DFT results

Cu2Ag7 (P-31m, #162), at 12 GPa by r2SCAN → volume 15 Å³ per atom
Cd3SnSe3Te (Amm2, #38) by WC → volume 25 Å³ per atom
ZrRh6Al (P4/mmm, #123), -2% biaxial strain in the (001) plane by SevenNet-0 (machine-learned potential) → volume 15 Å³ per atom
Li2SiSe2S (Cmc21, #36) by r2SCAN → volume 22 Å³ per atom
NbIr2Co (P4/mmm, #123) by HSE06 → volume 14 Å³ per atom
Co8P8Te5Se3 (P1, #1), -2% biaxial strain in the (001) plane by r2SCAN → volume 16 Å³ per atom
Mn3P (Cmcm, #63), -2.4% uniaxial strain along [010] by PBEsol → volume 11 Å³ per atom; vs observed: unstrained Mn3P (I-4): volume = 12.13 Å³/atom (diffraction)
Zr2Ta3NbN2 (P4mm, #99), +0.8% biaxial strain in the (001) plane by r2SCAN → volume 16 Å³ per atom
Ge4SSe2Te (P2/m), at 6 GPa by SevenNet-l3i5 (machine-learned potential) → volume 21 Å³ per atom
Ni4InSn2Sb (I4/mmm, #139) by PBEsol → volume 17 Å³ per atom
hcp platinum (P63/mmc, #194) by GFN1-xTB (tight binding) (remark: doubtful: it relaxed to a cell whose proportions differ from the given one's by over 8%) → volume 18 Å³ per atom; vs observed: Pt (Fm-3m): volume = 15.08 Å³/atom (diffraction)
BeZnTe2 (Pm, #6), Pm order with 50% unlike pairs by MACE-MPA-0 (machine-learned potential) → volume 26 Å³ per atom
In4NPAs2 (P3m1), at 2 GPa by PBEsol → volume 23 Å³ per atom
InGaAl2BP5 (Cm) by HSE06 → volume 19 Å³ per atom
K3Ca2F7 (I4/mmm, #139) by PBEsol → volume 18 Å³ per atom
CdClI (C2/m, #12) by rev-vdW-DF2 → volume 31 Å³ per atom